rhombohedral AgSb$_2$Te$_4$ (R$\bar{3}$m, No. 166), nanosheet, 1L
functional: TM
remark: doubtful: it includes the strain energy of another functional's geometry
formation energy: -0.06 eV/atom

Cd4Hg2S5Se (P3m1), neutral Ne interstitial, 36-atom cell
functional: HSE06
computed widest gap near the Fermi level: 0.867 eV
computed gap between filled and empty levels: 0.867 eV

tetragonal ordered GaAs$_{0.8}$Sb$_{0.2}$ (I$\bar{4}$, No. 82)
functional: r2SCAN+D3(BJ)-ATM
electron effective mass: 0.04 m_e

hexagonal Y-Ni-Ga-Sn compound Y$_3$NiGa$_3$Sn$_2$ (P$\bar{6}$2m, No. 189)
functional: SevenNet-0 (machine-learned potential)
shear modulus (Hill average): 15.23 GPa
Young's modulus (Hill average): 42.27 GPa
elastic constant C11: 68.77 GPa
elastic constant C12: 57.42 GPa
elastic constant C13: 50.54 GPa
elastic constant C33: 123.1 GPa

trigonal Co-Au-In compound CoAuIn$_3$ (P3m1, No. 156), neutral Co$_{In}$ (8-fold site), 30-atom supercell, referenced to the pure elements
functional: MACE-MPA-0 (machine-learned potential)
formation energy: 1.57 eV

monoclinic Nb-W-Mo compound Nb$_3$WMo$_2$ (010) (Cm, No. 8), 9.6 Å slab
functional: r²SCAN
work function: 3.88 eV

triclinic K$_3$ReC$_4$N$_4$O$_2$ (P$\bar{1}$, No. 2), neutral N$_{C}$ (site 1 of 2), 28-atom supercell, referenced to the pure elements
functional: r2SCAN+rVV10
formation energy: 0.44 eV

hexagonal Au-Al compound Au$_5$Al (10$\bar{1}$0) (P$\bar{6}$2m, No. 189), 17.2 Å slab
functional: HSE12s
remark: doubtful: it includes the strain energy of another functional's geometry
surface energy: 0.96 J/m2

monoclinic Ge$_5$Te$_6$ (C2/m, No. 12), In$_{Ge}$ (site 2 of 3), 1 out of 15
functional: HSE06
remark: doubtful: it includes the strain energy of another functional's geometry
substitution energy: -0.83 eV

iron niobium sulfide FeNb$_2$S$_6$, P$_{S}$ (site 1 of 3) in a sheet, 1 out of 18
functional: HSEsol
remark: doubtful: this k-mesh is coarse for a metal
work function: 5.74 eV

KMgSbBr6 (P312)
functional: PET-OMat-S (machine-learned potential)
elastic constant C44: 4.38 GPa
highest zone-centre vibration of the computed cell: 233.7 cm⁻¹
Poisson's ratio (Hill average): 0.321
longitudinal speed of sound in a polycrystal: 2.370 km/s
transverse speed of sound in a polycrystal: 1.218 km/s
elastic Debye temperature: 122.4 K

trigonal cesium mercury thallium chloride CsHgTlCl$_6$ (P312, No. 149)
functional: r²SCAN
remark: doubtful
hole mass (harmonic mean over directions): 4.612 m_e

orthorhombic ZnV$_2$O$_6$ (zinc metavanadate) (Amm2, No. 38), neutral Zn$_{V}$ (7-fold site), 36-atom supercell, referenced to the pure elements
functional: LDA
remark: doubtful: it includes the strain energy of another functional's geometry
formation energy: 10.60 eV

Sc4Zn3Si (R-3m), neutral Si-on-Zn antisite (next to 8 Sc and 6 Zn), 32-atom cell, from the pure elements
functional: r²SCAN
formation energy: -0.44 eV

cubic PtGe$_2$ (platinum digermanide) (Fm$\bar{3}$m, No. 225), (111) facet, 10.4 Å slab
functional: r2SCAN+SOC
work function: 4.48 eV

tetragonal vanadium niobium tantalum carbide V$_2$NbTa$_2$C$_5$ (110) (I4/mmm, No. 139), 8.7 Å slab
functional: optPBE-vdW
work function: 4.01 eV

tetragonal cobalt hafnium zirconium silicide Co$_6$HfZr$_2$Si$_6$ (I4/mmm, No. 139)
functional: r2SCAN+rVV10
density of states within about 0.4 eV of the Fermi level: 0.478 states/eV per atom

Y5Pd4Ga (P4/mmm)
functional: HSE06
remark: doubtful: it includes the strain energy of another functional's geometry
formation energy: -0.97 eV/atom

tetragonal Ba-Mg-Ag-Ga compound BaMg$_2$AgGa (I4mm, No. 107)
functional: MACE-MPA-0 (machine-learned potential)
volume: 26.7 Å³/atom

tetragonal dysprosium nickel antimonide DyNiSb$_2$ (P4/nmm, No. 129)
functional: MS-PBEl
magnetic moment: 1.20 μB/atom

Ga2O3 (Pbcn), (100) surface, 14.7 Å film
functional: PBEsol
remark: doubtful: the cell isn't fully relaxed
electron affinity: 4.37 eV
lab value: Ga2O3 (C2/m): electron affinity = 4 eV (single crystal, (100) face, photoemission spectroscopy)

TaIrSi (Pnma), Pb substituting for Ir, 1 in 8
functional: r²SCAN
lattice constant a: 6.431 Å
lattice constant b: 3.813 Å
lattice constant c: 7.388 Å
mean distance from the doped site to its 4 nearest neighbours: 2.633 Å
change in volume per atom: 2.915 %

trigonal Sc$_3$Cu$_3$SiGe$_2$ (P31m, No. 157), Zn$_{Cu}$, 1 out of 9
functional: PBEsol
substitution energy: 0.23 eV

rhombohedral strontium chromium fluoride SrCrF$_6$ (R$\bar{3}$m, No. 166)
functional: PBEsol+DMFT
largest lasting moment of a d shell in the paramagnet: 1.963 μB
largest instantaneous moment of a d shell: 2.205 μB

monoclinic lanthanum palladium platinum germanide La$_6$PdPt$_3$Ge$_4$ (C2, No. 5)
functional: r²SCAN
density of states within about 0.4 eV of the Fermi level: 0.721 states/eV per atom
energy of mixing from La3Pd2Ge2 and La3Pt2Ge2 in the Immm structure: -0.046 meV/atom

trigonal lead zirconium titanium oxide Pb$_3$Zr$_2$TiO$_9$ (P3m1, No. 156), neutral Ti$_{Pb}$ (site 2 of 3), 30-atom supercell
functional: PBEsol
net spin moment of the cell: 2 μB
largest spin moment on one atom: 0.942 μB

tetragonal magnesium lanthanum nitride MgLa$_2$N$_2$ (I4/mmm, No. 139), Mn$_{Mg}$, 1 out of 5
functional: r²SCAN
density of states within about 0.4 eV of the Fermi level: 0.328 states/eV per atom
spin polarisation near the Fermi level: -7.35 %
net spin moment of the cell: 3.019 μB
largest spin moment on one atom: 3.395 μB

Hf2VAuC (P4/mmm)
functional: PBEsol+DMFT
largest lasting moment of a d shell in the paramagnet: 1.087 μB
largest instantaneous moment of a d shell: 2.044 μB

tetragonal Ca$_4$GeTe$_4$S (I4, No. 79)
functional: TPSS
formation energy: -1.47 eV/atom

AlB$_2$ (aluminum diboride), (10$\bar{1}$1)-oriented slab, ≈10 Å thick, Al → In substitution at the outermost Al sites
functional: sX-LDA
density of states within about 0.2 eV of the Fermi level: 0.135 states/eV per atom

tetragonal Ag-Al compound Ag$_7$Al (P4/mmm, No. 123), neutral V$_{Al}$, 32-site supercell, μ_Ag at the Ag-rich limit
functional: r2SCAN-L
remark: doubtful: it includes the strain energy of another functional's geometry
formation energy: 0.51 eV

tetragonal Ir-Rh compound IrRh$_4$ (110) (I4/m, No. 87), 12.7 Å slab
functional: r²SCAN
work function: 4.57 eV